{"formula": "CuAlSTe", "sg": "Cc, No. 9", "xc": "r2SCAN", "volume [A^3/atom]": 22.5}
{"formula": "LaSc2F3At6", "sg": "Cm", "xc": "HSE06+D3(BJ)", "volume [A^3/atom]": 27.3}
{"formula": "PdAuZn intermetallic", "sg": "Cm, No. 8", "case": "under biaxial strain of -2.25% in the (001) plane", "xc": "LDA", "volume [A^3/atom]": 14.2}
{"formula": "ZnMoO4", "sg": "P21/c", "xc": "HSE06", "volume [A^3/atom]": 26.2, "experiment": "ZnMoO4 (P-1): volume = 14.27 Å³/atom (diffraction)"}
{"formula": "indium gallium arsenide (InGa5As6)", "sg": "P3m1, No. 156", "xc": "GFN1-xTB (tight binding)", "volume [A^3/atom]": 24.2}
{"formula": "TaSn intermetallic", "sg": "P2_13, No. 198", "xc": "r2SCAN", "volume [A^3/atom]": 19.9}
{"formula": "In4Ga3P3As4", "sg": "R3m, No. 160", "xc": "PBE0", "volume [A^3/atom]": 24.8}
{"formula": "M-type LuTaO4", "sg": "C2/c, No. 15", "xc": "MACE-MPA-0 (machine-learned potential)", "volume [A^3/atom]": 12.0, "experiment": "LuTaO4 (P2/c): volume = 11.92 Å³/atom (diffraction)"}